Calculated properties

## LuTi5 (P6/mmm)
DFT-PBE results
crystal density: 5.701 g/cm3
mean nearest-neighbour (NN) spacing: 2.776 Å
cell parameter a: 5.809 Å
c: 4.130 Å
average first-shell bond length around the Ti site: 2.741 Å

## hexagonal WSSe (#187)
PBE+D3(BJ) results
remark: without LO-TO splitting
top zone-centre optical mode: 427 cm⁻¹
lab value: WSSe (Janus 2H-type monolayer, P3m1): highest zone-centre phonon = 423 cm⁻¹ (monolayer, 10 K, Raman)

## CsScCl4 (P42/nmc)
DFT-PBEsol results
cell parameter a: 7.135 Å
c: 8.781 Å
crystal density: 2.375 g/cm3
mean nearest-neighbour (NN) spacing: 2.524 Å
distance from chlorine to the closest atom in its first coordination shell: 2.322 Å
longest Cl bond length in the first coordination shell: 2.322 Å

## SnZnS2, two-dimensional crystal
DFT-PBE results
theoretical band-gap energy: 1.72 eV

## orthorhombic NbAl2 (#70)
MACE-MPA-0 (machine-learned potential) results
ΔH_f: -0.27 eV/atom

## orthorhombic ordered Hf0.5Ti1.5N (#38)
DFT-PBEsol results
longest N bond length in the first coordination shell: 2.193 Å

## orthorhombic ordered CrTa0.5Nb0.5O4 (#44)
DFT-PBEsol results
atomic volume: 10.7 Å³/atom

## rhombohedral BiFeO3 (#161)
HSE03 results
remark: not the ground state
largest on-site spin moment: 4.220 Bohr magnetons
lab value: ordered moment = 4.11 μB (rhombohedrally distorted perovskite, single crystal, for Fe)

## Sr2MnTeO6 (C2/m)
WC+U results
magnetic moment per atom: 0.50 μB/atom

## trigonal ordered PtS0.2Se1.2Te0.6 (#156), +1% biaxial strain in the (0001) plane, other dimensions held
rev-vdW-DF2 results
N(E) within ~0.4 eV of E_F: 0.364 states/eV per atom
energy relative to the unstrained structure: 2.825 meV per atom
mean in-plane stress (negative in compression): 2.127 GPa

## Mo2ReS3Se3, two-dimensional crystal, -1.5% biaxial strain in its plane
r2SCAN+rVV10 results
theoretical band-gap energy: 0.00 eV

## BiAsN2F2, sheet
PBE+D3(BJ) results
E_vac − E_VBM: 5.99 eV

## hexagonal K5AgSe3 (#189), +1.5% biaxial strain in the (0001) plane
DFT-PBEsol results
theoretical E_g (direct): 1.067 eV

## AuScCl4 (C2/m)
DFT-HSE06 results
theoretical band-gap energy: 2.38 eV

## monoclinic InGa5P2As4 (#6)
rSCAN results
theoretical band-gap energy: 1.01 eV

## trigonal ordered Cd0.5Zn0.5Te (#156), -0.75% biaxial strain in the (0001) plane
mBJ results
effective mass of electrons: 0.16 m_0

## monoclinic ordered Ta1.5Nb0.5C (#6)
DFT-r2SCAN results
crystal density: 13.13 g/cm3
mean nearest-neighbour (NN) spacing: 2.190 Å

## tetragonal ordered PbZr0.5Ti0.5O3 (#123), at 2.5 GPa
DFT-PBEsol results
ΔV/V_0: -1.362 %

## orthorhombic ordered Sn0.4Si0.6 (#44)
MS2 results
remark: doubtful: the gap is so narrow that the bands may be crossed or inverted
theoretical E_g (direct): 0.240 eV

## WTiSSe3 (P3m1), +3% biaxial strain in the (0001) plane
PBE+D3(BJ) results
N(E) within ~0.2 eV of E_F: 0.217 states/eV per atom
energy relative to the unstrained structure: 21.52 meV per atom
mean in-plane stress (negative in compression): 5.676 GPa

## L10 PtPd (P4/mmm), +1.5% biaxial strain in the (001) plane
PBE+SOC results
theoretical band-gap energy: 0.00 eV

## orthorhombic Pb4Ti2Sb2O13 (#44), -1.5% biaxial strain in the (100) plane
PET-OMat-S (machine-learned potential) results
energy relative to the unstrained structure: 4.857 meV per atom
mean in-plane stress (negative in compression): -3.805 GPa

## orthorhombic AuBi2Sb2 (#41), on the lattice of AuSn2Sb2
DFT-PBEsol results
mean nearest-neighbour (NN) spacing: 2.868 Å
mean distance d_avg of the 4 nearest atoms from the Bi site: 3.031 Å

## rhombohedral InAlO3 (#160)
MACE-MPA-0+D3(BJ) (machine-learned potential) results
remark: doubtful: the cell is unstable against strain in DFT
elastic tensor component C11: 143.1 GPa
elastic tensor component C12: 193.3 GPa
elastic tensor component C13: 58.45 GPa
elastic tensor component C33: 64.32 GPa
elastic tensor component C44: 18.88 GPa

## monoclinic ordered W0.25Mo0.75Se0.25Te1.75 (#6), +1.6% biaxial strain in the (001) plane
r2SCAN+D3(BJ) results
N(E) within ~0.4 eV of E_F: 0.316 states/eV per atom
mean in-plane stress (negative in compression): 2.301 GPa

## monoclinic CoAg2Cu (#10), -1.6% biaxial strain in the (010) plane
DFT-PBEsol results
cell parameter a: 4.605 Å
cell parameter along the b axis: 2.700 Å
c: 4.692 Å
crystal density: 10.25 g/cm3
mean nearest-neighbour (NN) spacing: 2.662 Å
distance from cobalt to the closest atom in its first coordination shell: 2.662 Å

## tetragonal MnFeNi6 (#123)
DFT-PBEsol results
cell parameter a: 3.499 Å
c: 7.005 Å
crystal density: 8.964 g/cm3
mean nearest-neighbour (NN) spacing: 2.461 Å
distance from nickel to the closest atom in its first coordination shell: 2.456 Å
longest Ni bond length in the first coordination shell: 2.495 Å

## rutile TiO2 (P42/mnm), +1% biaxial strain in the (001) plane
revPBE results
theoretical band-gap energy: 1.90 eV
lab value: unstrained TiO2 (rutile, P42/mnm): band gap = 3.0 eV (direct)

## rhombohedral ordered Hf0.4Ti0.6N (#166), +1% uniaxial strain along [11-20]
MACE-MPA-0 (machine-learned potential) results
energy relative to the unstrained structure: 1.129 meV per atom
uniaxial normal stress (compression negative): 3.453 GPa

## orthorhombic ordered Sn0.5Ge0.5O2 (#65), -0.5% biaxial strain in the (001) plane
DFT-PBEsol results
longest O bond length in the first coordination shell: 2.069 Å
out-of-plane strain normal to (001): 0.354 %

## tetragonal ordered Hf0.25Zr0.75O2 (#121), +2.25% biaxial strain in the (001) plane
HSE06@PBE results
theoretical band-gap energy: 5.72 eV

## monoclinic ordered Sn0.5Si0.5O2 (#14)
PET-OMAD-S (machine-learned potential) results
atomic volume: 9.8 Å³/atom